AlIn2Cu3O6 [C2/m, #12], +3% biaxial strain in the (001) plane | GGA-PBEsol (remark: doubtful) | directional harmonic mean hole mass ⟨1/mh*⟩⁻¹: 1.918 m_0 | strain energy: 17.93 meV atom⁻¹
Ge3SSeTe [I4mm] | DFT-LDA (remark: doubtful: the gap is so narrow that the bands may be inverted) | directional harmonic mean hole mass ⟨1/mh*⟩⁻¹: 0.113 m_0
2H-WSe2, +4.5% biaxial strain in the (0001) plane, other dimensions held | PBE+D3(BJ) | calculated minimum direct band gap: 1.108 eV [lab value: unstrained WSe2 (P63/mmc): smallest direct gap = 1.62 eV (spectroscopic ellipsometry)]
MoTeSe [P3m1, #156] | optB88-vdW | Fermi velocity averaged over the Fermi surface: 2.782 10⁵ m/s